Crystal & Space group & Case & Functional & Calculated minimum vertical band gap [eV] & measured \\
\hline
cubic rubidium sulphide & - & +1.6% (001) biaxial strain, out-of-plane dimension fixed & PBE0@PBE & 4.060 & - \\
β-silicon carbide & - & -3.6% (001) biaxial strain, out-of-plane dimension fixed & GW (G0W0@PBE) & 5.689 & unstrained SiC (cubic, F-43m): smallest direct gap 6.0 eV (300 K) \\
LiCoSe2 & R-3m & - & GLLB-SC & 1.260 & - \\
RbYS₂ & R3̄m & - & HSE06@PBE & 4.044 & - \\
β-cristobalite silicon dioxide & I4̄2d & +3% (001) biaxial strain, out-of-plane dimension fixed & PBE+D3(BJ) & 6.697 & unstrained SiO2 (P42/mnm): optical gap 8.75 eV (single crystal, 290 K, optical absorption threshold) \\
half-Heusler titanium cobalt antimonide & - & - & B3LYP & 2.908 & - \\
tetragonal lead titanium oxide & P4mm & - & hybrid DFT (HSE06) & 3.694 & - \\
RbO₃Br & R3m & -0.5% (0001) biaxial strain & HSE06@PBE & 5.224 & - \\